HSE06 gives In₂Sn₃S₇ [No. 11] a theoretical energy gap of 1.0 eV.
HSE06 predicts that La₃BiO₆ [No. 14] has a theoretical energy gap of 4.2 eV.
evGW0 predicts that Ruddlesden–Popper Ba₃Sn₂O₇ has a theoretical energy gap of 4.3 eV.
HSE06 gives Ag₂CdSnTe₄ [No. 121] a theoretical energy gap of 0.6 eV.
r²SCAN+rVV10 predicts that Sr₃P₄ [No. 43] has a theoretical energy gap of 1.1 eV.
HSE06 gives OsSi₂ [No. 64] a theoretical energy gap of 1.4 eV. Experimentally, it has a band gap of 1.4 eV (thermal activation of high-temperature resistivity).
HSE06 predicts that Zn3Al2SeS5 [Cm] has a theoretical energy gap of 3.2 eV.
HSE06 gives 18R-SnSe₂ a theoretical energy gap of 1.3 eV. Experiment gives SnSe2 (CdI2 type (C6), P-3m1) a band gap of 1.0 eV (indirect).
evGW0 predicts that TiSn4O10 [P-1] has a theoretical energy gap of 4.3 eV.
r²SCAN+rVV10 gives B2 ScCu [No. 221] a theoretical energy gap of 0.0 eV. In the lab, it shows a band gap of 0 eV (CsCl type, a metal, no gap).
HSE06 predicts that Mg₄P₆N₁₂S [No. 217] has a theoretical energy gap of 6.3 eV.
HSE06 predicts that AgCd₂AlS₄ [No. 121] has a theoretical energy gap of 2.5 eV.
HSE06 with spin-orbit coupling gives BiCuP2S6 [R-3] a theoretical energy gap of 2.1 eV.
QSGW predicts that perovskite CaPbO₃ has a theoretical energy gap of 2.7 eV.
HSE06 gives scheelite SrWO4 [I41/a] a theoretical energy gap of 6.0 eV.
r²SCAN predicts that Hf₅Te₄ [No. 87] has a theoretical energy gap of 0.0 eV.